formula & symmetry & case & functional & remark & result & experimental value \\
\hline
orthorhombic RuCuAl2 & Cmme & - & GGA-PBE & - & near-Fermi-level density of states (DOS, window half-width ≈ 0.2 eV) 0.482 states/eV per atom & - \\
tetragonal Cd2SnMgO4 & P4mm & - & HSE & - & calculated E_gap 0.98 eV & - \\
rhombohedral ScBiMn2O6 & R3 & +2.4% uniaxial strain along [0001] & GGA-PBEsol & - & highest spin magnetic moment among all atomic sites 4.006 μ_B; E_strain 2.245 meV atom⁻¹; uniaxial stress (tension positive) 2.922 GPa & - \\
tetragonal Fe3Pd4Pt & I4/mmm & on the lattice of Fe3Co4Pt & DFT-LDA & - & average nearest-neighbor distance 2.411 Å; mean distance between the palladium site and the 13 closest atoms 2.556 Å & - \\
Zr2AgNi & P4/mmm & - & GGA-PBEsol & - & near-Fermi-level density of states (DOS, window half-width ≈ 0.2 eV) 1.067 states/eV per atom; average Fermi velocity 3.952 10⁵ m/s; Hill-averaged shear modulus GH 32.21 GPa; Young's modulus (Voigt–Reuss–Hill average) 88.92 GPa; C11 140.7 GPa; C12 107.0 GPa & - \\
tetragonal KCdSb & P4/nmm & +0.75% uniaxial strain along [110] & AM05 & doubtful & lowest optical phonon frequency at Γ (imaginary shown as negative) 36.75 cm-1 & - \\
LiInPCl & R3m & - & PBE+D3(BJ) & - & heat of formation -0.81 eV/atom & - \\
cubic Ge3Sn & Fm-3m & - & WC & - & near-Fermi-level density of states (DOS, window half-width ≈ 0.2 eV) 0.587 states/eV per atom; average Fermi velocity 10.94 10⁵ m/s & - \\
tetragonal lead(II) titanate & P4mm & +1.6% uniaxial strain along [001], other dimensions held & GW (G0W0@PBE) & doubtful: the step to a band edge, which was taken from another method's bands, may not hold here & calculated E_gap 3.83 eV & - \\
CdSnO2 & P4mm & on the lattice of MgSnO2 & PBEsol+D3(BJ) & - & calculated minimum direct energy gap 0.946 eV & - \\
Hf2S3O & P21 & -2.4% biaxial strain in the (100) plane & HSE06@PBE & - & calculated minimum direct energy gap 2.562 eV & - \\
zinc-blende ZnS & F-43m & +1.6% uniaxial strain along [001] & PET-OMAD-S (machine-learned potential) & - & volume per atom 19.3 Å³ per atom & unstrained ZnS (F-43m): volume 19.84 Å³/atom (diffraction) \\
La2CoIn5Ga5 & I-4m2 & - & WC & doubtful: it includes the strain energy of another functional's geometry & heat of formation -0.27 eV/atom & - \\
tetragonal SnSi3 & P-4m2 & - & DFT-LDA & - & volume per atom 22.5 Å³ per atom & - \\
tetragonal LiBiO2 & I4_1/amd & - & GGA-PBE & - & heat of formation -1.35 eV/atom & - \\
WMoTe4 & - & free-standing 2D crystal & r²SCAN & - & work function φ 4.69 eV & - \\